Computed values

According to r2SCAN, TiHfO4 (space group I4_1/a, no. 88) has a formation energy of -3.54 eV per atom. In the lab, TiHfO4 (orthorhombic alpha-PbO2 type, disordered, Pbcn) shows a formation enthalpy of -2034 kJ/mol (powder, 298 K, oxide-melt solution calorimetry with tabulated oxide enthalpies).